Calculated properties

In2CuAsSe2 (I-4m2, tetragonal) (-3% biaxial strain in the (001) plane) was studied in B1WC, where its calculated lowest direct bandgap equals 0.434 eV. Within LDA, D022 Al<sub>3</sub>Ti is found to have an E<sub>form</sub> of -0.43 eV per atom. Measurements on Al3Ti (I4/mmm) find a formation enthalpy of -147.7 kJ/mol (298 K, direct reaction calorimetry). BaFeRhP<sub>2</sub> (barium iron rhodium phosphide) (No. 119) (+1% axial strain along [001] at fixed cross-section) was studied in EV93, where its density of states within about 0.2 eV of the Fermi energy equals 0.371 states/eV per atom. Within rev-vdW-DF2, AsB<sub>2</sub>In<sub>2</sub>P<sub>3</sub> (No. 156) is found to have a density of states within about 0.2 eV of the Fermi energy of 0.353 states/eV per atom.